Computed values

Compound	Symmetry	Case	Method	Result	observed
tetragonal GaAgS2 (110)	-	6.0 Å thick film	HSE06@PBE	VBM depth below vacuum 6.79 eV	-
cubic double perovskite NbYBa2O6	-	neutral Ba-site vacancy, 30-atom supercell, elemental reference states	DFT-PBE	E_f 8.11 eV	-
NiTiSi2 (100)	Pmmn	3.8 Å thick film	DFT-PBEsol	electron work function 4.72 eV	-
In2TeSe	P63mc	sheet, 2 layers	PBEsol+D3	cleaving energy 0.38 J/m^2	-
Ti2Al5	R-3m	Si substituting for Al (site 1 of 3), 5% Si	DFT-PBE	density of electronic states g(E) within roughly 0.4 eV on either side of the Fermi level 0.654 states/eV per atom	-
1T-NiTe2 (10-10)	-	6.6 Å thick film	DFT-PBEsol	mean nearest-neighbour distance 2.493 Å; film thickness t from the outermost nuclear positions 5.207 Å; smallest interatomic separation 2.489 Å	-
spinel Si3N4	-	Al on the Si site (4-fold site), 1-in-12 replacement	DFT (LDA)	calculated max. energy gap near EF 3.256 eV; calculated gap between the highest occupied and lowest unoccupied levels 0.000 eV	undoped Si3N4 (cubic spinel, Fd-3m): band gap 4.8 eV (powder, soft X-ray absorption and emission spectroscopy)
fluorite-type In2Au (110)	-	11.8 Å thick film	DFT-r2SCAN	calculated bandgap energy 0.00 eV	bulk In2Au (Fm-3m): band gap 0 eV (a metal, no gap)
Bi2Ca	Cmcm	-	DFT-PBEsol	calculated bandgap energy 0.00 eV	band gap 0 eV (a metal, no gap)
AlSb	P1	-	DFT-PBE	density of electronic states g(E) within roughly 0.4 eV on either side of the Fermi level 0.443 states/eV per atom	-
Cu7AgO4	P2/m	P on the O site (4-fold site), 1-in-8 replacement	DFT-PBEsol	substitution energy E_sub 2.17 eV	-
TeS3	Im-3m	P substituting for Te, 1 in 8	rSCAN	density of electronic states g(E) within roughly 0.4 eV on either side of the Fermi level 0.523 states/eV per atom	-
orthorhombic NiGe (010)	Pnma	3.4 Å thick film	DFT (LDA)	electron work function 5.05 eV	-
Ga2Te5	I4/m	-	DFT-PBE	enthalpy of formation -0.25 eV per atom	-
SnSSe	C2/m	2D slab, 2L	PBEsol+D3(BJ)	VBM depth below vacuum 6.17 eV	-
TeO2	P4_32_12	-	HSE06@PBE	calculated minimum direct band gap 4.175 eV	smallest direct gap 3.79 eV (alpha-TeO2 (paratellurite), powder, diffuse reflectance spectroscopy)